DFT results

crystal; space group; case; functional; result; observed
PrIr2Si2; I4/mmm; (001) surface; r2SCAN; surface energy σ 1.51 J/m²; -
ordered Cd0.8Zn0.2Se; R3m; -; an independent-particle absorption spectrum (r2SCAN, shifted to HSE06's gap); "theoretical absorption onset offset E_onset − E_g 0.05 eV; optical birefringence at 589 nm 0.050; index of refraction at 589 nm 2.70"; -
Al4As4CdMn5Se6; Pm; -; r2SCAN; net magnetization 0.00 Bohr magnetons per atom; -
BeTe3Zn2; Imm2; -; HSE06; mean atomic volume 26.6 Å³ per atom; -
NiZn2; Cmcm; -; r2SCAN; "fully quasi-harmonic mean linear thermal expansivity at room temperature computed with r2SCAN 17.6 10⁻⁶/K; percentage of the positive CTE contribution offset by negative-Grüneisen modes at room temperature (r2SCAN) 0.00 %"; -
PbS4Sb2; Pnma; -; r2SCAN; mean atomic volume 24.9 Å³ per atom; -
Cs2CaCdF6; Fm-3m; -; a learned potential, quasi-harmonic to first order, on a structure that the potential relaxed and DFT didn't; α_c (300 K, MLIP) 14.4 10⁻⁶/K; -
Na2PbSn4Zn; Cc; temperature: 600, bands: hse06, carriers: holes, doping: 19; strained cells' stresses (r2SCAN); longitudinal modulus M passed to AMSET 61 GPa; -
ordered LiIn0.5Al0.5; F-43m; (111) slab; r2SCAN; surface energy σ 0.64 J/m²; -
MgCoB4; Pbam; -; r2SCAN; "ω_max(Γ) without LO-TO splitting 1036 cm-1; lowest optical phonon frequency 148 cm-1; root-mean-square vibrational frequency 572 cm-1"; -
Mg2Ti6Zn; I4/mmm; -; r2SCAN+rVV10; heat of formation -0.03 eV per atom; -
Bi2FeInO6; P21/c; -; r2SCAN+U; net magnetization 0.00 Bohr magnetons per atom; -
BaBi2O6; P-31m; -; Boltzmann equation in r2SCAN; "ratio of coherence conductivity κ_c to total lattice thermal conductivity κ_L at room temperature (BTE with the r2SCAN functional) 3.28 %; lattice thermal conductivity anisotropy ratio κ_max/κ_min at room temperature (BTE, r2SCAN) 1.90; smallest principal value of the lattice thermal conductivity tensor at room temperature from the Boltzmann transport equation with r²SCAN 2.60 W/m·K; average frequency-normalised phonon broadening at room temperature at the r2SCAN level 1.5 %; κ_l,avg at room temperature (r²SCAN) 4.17 W/m·K"; -
alpha-AlLiO2; R-3m; -; r2SCAN+rVV10; mean atomic volume 7.9 Å³ per atom; AlLiO2 (P41212): volume 10.52 Å³/atom (diffraction)
Al2MnNi; Pmma; -; r2SCAN; "fully quasi-harmonic mean linear thermal expansivity at room temperature computed with r2SCAN 13.0 10⁻⁶/K; percentage of the positive CTE contribution offset by negative-Grüneisen modes at room temperature (r2SCAN) 0.00 %"; -
HfO4Ra2; I4/mmm; -; r2SCAN; net magnetization 0.00 Bohr magnetons per atom; -